Computed values

Formula & Space group & System & Theory & Remark & Result & observed \\
\hline
Li3NbS4 & P-43m, cubic & under biaxial strain of +2.25% in the (001) plane, other dimensions fixed & PBEsol & - & E(ε) − E(0) 2.181 meV/atom; ⟨σ_∥⟩ (tension positive) 0.674 GPa & - \\
W6MoN7 & Cm, monoclinic & +1% uniaxial strain parallel to [010] & SevenNet-l3i5 (machine-learned potential) & - & E(ε) − E(0) 0.951 meV/atom; σ (uniaxial, tension positive) 2.834 GPa & - \\
HgZnSiSe2S2 & P-4, tetragonal & under biaxial strain of -3% in the (110) plane & PBEsol & - & lattice parameter c 10.99 Å; density 5.629 g/cm3; ⟨d_NN⟩ 2.280 Å; minimum distance from Se to its nearest neighbors 2.280 Å; distance from selenium to the furthest atom in its first coordination sphere 2.617 Å; (110) out-of-plane strain 1.590 % & - \\
Ta3VO10 & Pm, monoclinic & under biaxial strain of -0.75% in the (100) plane & PBEsol & - & E(ε) − E(0) 2.017 meV/atom; ⟨σ_∥⟩ (tension positive) -3.252 GPa & - \\
RbCsPtI6 & F-43m & - & PBEsol & - & density 5.534 g/cm3; ⟨d_NN⟩ 2.961 Å; lattice parameter a 11.21 Å; average distance from the Cs site to its 12 nearest neighbors 3.967 Å & - \\
MnAu2 & I4/mmm, tetragonal & under biaxial strain of +1.5% in the (001) plane & AM05 & - & average volume per atom 16.1 A^3/atom & - \\
GdY & R-3m & - & r2SCAN & not the ground state; doubtful: it includes the strain energy of another functional's geometry & ΔE_f 0.06 eV atom⁻¹ & - \\
CdMnO2 & R-3m, rhombohedral & at p = 10 GPa & r2SCAN & - & maximum site-projected spin moment 4.488 Bohr magnetons & - \\
In6As3SbP2 & P31m, trigonal & -3% uniaxial strain parallel to [0001] & PET-OMAD-S+D3(BJ) (machine-learned potential) & - & average volume per atom 26.9 A^3/atom & - \\
SnBiInTe4 & - & ultrathin sheet & PBE & doubtful & valence band maximum below the vacuum level 4.87 eV & - \\
ScAlN2 & R-3m & - & HSEsol & - & calculated E_g 1.54 eV & - \\
ordered EuS0.5Te0.5 & P4/mmm, tetragonal & +1% uniaxial strain parallel to [001] & PBEsol & - & calculated E_g 0.00 eV & - \\
L12 AuTi3 & - & - & PBEsol & - & average volume per atom 16.2 A^3/atom & volume = 17.83 Å³/atom (diffraction) \\
ordered InP0.5As0.5 & P-4m2, tetragonal & under biaxial strain of +1.6% in the (110) plane & PBEsol & - & lattice parameter a 4.223 Å; lattice parameter c 6.058 Å; density 5.161 g/cm3; ⟨d_NN⟩ 2.584 Å; minimum distance from As to its nearest neighbors 2.628 Å; distance from arsenic to the furthest atom in its first coordination sphere 2.628 Å & - \\
HfGeO4 & P-4m2 & - & PBE & doubtful & hole conductivity effective mass (directional harmonic mean) 1.583 m_0 & - \\
ordered GeSe0.5Te0.5 & P4/mmm, tetragonal & at p = 0.5 GPa & PBEsol & - & calculated E_g 0.00 eV & - \\
CaScGa8 & C2/m, monoclinic & - & PBEsol & - & lattice parameter a 11.43 Å; cell length b 4.529 Å; lattice parameter c 7.921 Å; density 5.578 g/cm3; ⟨d_NN⟩ 2.614 Å; lattice angle β of the conventional cell 111.0 deg & - \\
ScLuO3 & R-3c, rhombohedral & - & MACE-MPA-0 (machine-learned potential) & - & average volume per atom 13.5 A^3/atom & - \\
ScSbSe2Te & - & ultrathin sheet & PBE & - & lowest zone-center optical phonon frequency (negative if imaginary) 47.06 cm-1 & - \\
Ni5CuAl6 & Cmmm, orthorhombic & shear strain of +3.6% between the [001] and [100] directions & LDA & - & density of states within about 0.4 eV of the Fermi energy 0.345 states/eV per atom & - \\
HfTaTi2Si4 & Pmmm, orthorhombic & - & PBE & - & ΔE_f -0.42 eV atom⁻¹ & - \\
LaRhGe3 & I4mm, tetragonal & under biaxial strain of -1% in the (001) plane & PBE & - & average volume per atom 20.0 A^3/atom & - \\
pre-perovskite PbTiO3 & I4/m & -1.5% biaxial strain in the (110) plane & PBE0 & doubtful: it includes the strain energy of another functional's geometry & E(ε) − E(0) -0.395 meV/atom & - \\
NiCu & P-6m2, hexagonal & - & PBE & doubtful: it includes the strain energy of another functional's geometry & ΔE_f 0.09 eV atom⁻¹ & - \\